Task: estimate the DFT-PBEsol result for FeIr7 in Fm-3m (at 15 GPa) (remark: not the ground state).
Answer: cell volume per atom 13 Å3/atom

Task: estimate the r²SCAN+SOC result for ZrWN2 in P-6m2.
Answer: cell volume per atom 13 Å3/atom

Task: estimate the hybrid DFT (HSE06) result for Rh3Ga in Fmmm.
Answer: cell volume per atom 14 Å3/atom

Task: estimate the DFT-PBEsol result for ZrTi2AgN in P4/mmm (-1% uniaxial strain along [110]).
Answer: cell volume per atom 15 Å3/atom

Q: What does DFT (r2SCAN) give for InAl3P4 in P-4m2 (at 0.5 GPa)?
A: The cell volume per atom is 22 Å3/atom.

Task: estimate the MACE-MPA-0 (machine-learned potential) result for Pd2Cu3 in C2/m.
Answer: cell volume per atom 13 Å3/atom

Q: What does vdW-DF2 give for Cs2ZrCl4Br2 in C2/m?
A: The cell volume per atom is 34 Å3/atom.

Task: estimate the hybrid DFT (HSE06) result for Sr2Mn2OTe2F2 in I4/mmm.
Answer: cell volume per atom 20 Å3/atom

Q: What does DFT (r2SCAN) give for SrCaPt2Mg in Imm2?
A: The cell volume per atom is 23 Å3/atom.

Q: What does DFT-PBEsol give for LaNiSi2 in R-3m?
A: The cell volume per atom is 18 Å3/atom.

Task: estimate the PET-OMat-S (machine-learned potential) result for KAg3TiSe4 in P-43m.
Answer: cell volume per atom 30 Å3/atom

Task: estimate the HSE03 result for B2 RhAl in Pm-3m (-2% biaxial strain in the (110) plane).
Answer: cell volume per atom 13 Å3/atom

Q: What does DFT (r2SCAN) give for CsInZrF6 in C2 (remark: doubtful: it relaxed to a cell whose proportions differ from the given one's by over 8%)?
A: The cell volume per atom is 23 Å3/atom.

Q: What does r²SCAN-L give for Zr3Zn in Pmmm?
A: The cell volume per atom is 21 Å3/atom.

Task: estimate the DFT (LDA) result for beta-BiAsO4 (-0.5% biaxial strain in the (110) plane).
Answer: cell volume per atom 12 Å3/atom
Experiment gives unstrained BiAsO4 (I41/a) a volume of 12.58 Å³/atom (diffraction).

Task: estimate the DFT (LDA) result for Ba2MgTe2F2 in P-4m2.
Answer: cell volume per atom 27 Å3/atom

Task: estimate the OFR2 result for B3PSb2 in P3m1.
Answer: cell volume per atom 16 Å3/atom

Task: estimate the r²SCAN+D3(BJ) result for YHBrI in P63mc (at 3 GPa).
Answer: cell volume per atom 22 Å3/atom

Task: estimate the PET-OMat-S (machine-learned potential) result for TiIrSi2 in Pmc21.
Answer: cell volume per atom 14 Å3/atom

Q: What does DFT (r2SCAN) give for LaYMo2N6 in Pm (-2.4% uniaxial strain along [001])?
A: The cell volume per atom is 16 Å3/atom.

Q: What does DFT-PBEsol give for BaCu2GeSe4 in I222 (+1.5% biaxial strain in the (001) plane)?
A: The cell volume per atom is 25 Å3/atom.

Q: What does PET-MAD-S 1.6 (machine-learned potential) give for TaRhCoZn in I-4m2 (at 20 GPa)?
A: The cell volume per atom is 13 Å3/atom.

Q: What does mBEEF give for LuScAs2O8 in I-4?
A: The cell volume per atom is 11 Å3/atom.

Q: What does vdW-DF-C09 give for Al3NPAs in Imm2 (-1% uniaxial strain along [010])?
A: The cell volume per atom is 17 Å3/atom.